With PBE, we obtain for cubic Ba2MgIrO6 (barium magnesium iridium oxide) (No. 225) a V/N of 13.6 Å^3/atom.
With PET-OMat-S (machine-learned potential), we obtain for monoclinic Ga4As2NSb (No. 6) a V/N of 21.6 Å^3/atom.
With PBE, we obtain for Ti2ZrMoC4 (C2/m) a V/N of 10.9 Å^3/atom.
Calculations on geikielite (magnesium titanate) (at 2.5 GPa) with PET-MAD-S 1.6 (machine-learned potential) yield a V/N of 10.1 Å^3/atom. Measurements on MgTiO3 (R-3) at ambient pressure find a volume of 10.26 Å³/atom (diffraction).
With SevenNet-0 (machine-learned potential), we obtain for trigonal Mg2Cd3Zn3O8 (magnesium cadmium zinc oxide) (No. 156) (+2.4% biaxial strain in the (11-20) plane) a V/N of 14.3 Å^3/atom.
With PET-MAD-S 1.6 (machine-learned potential), we obtain for AgAu4Pd (P-6m2) (at 12 GPa) a V/N of 16.2 Å^3/atom.
With PBE, we obtain for orthorhombic Sb3O7F (No. 65) a V/N of 12.4 Å^3/atom.
With PET-OMat-S (machine-learned potential), we obtain for tetragonal Y2GeMoS8 (No. 119) a V/N of 25.3 Å^3/atom.
With PBE, we obtain for Li3Ag3Sn2 (R3m) a V/N of 18.3 Å^3/atom.
Calculations on tetragonal intermetallic MnFePtNi9 (No. 99) (+1% biaxial strain in the (110) plane) with PBE yield a V/N of 11.7 Å^3/atom.
With RPBE, we obtain for rock-salt lead telluride (No. 225) a V/N of 36.6 Å^3/atom. As measured, it has a volume of 29.18 Å³/atom (diffraction).
Calculations on orthorhombic V2RuCoGe2 (vanadium ruthenium cobalt germanide) (No. 31) with r2SCAN yield a V/N of 13.5 Å^3/atom.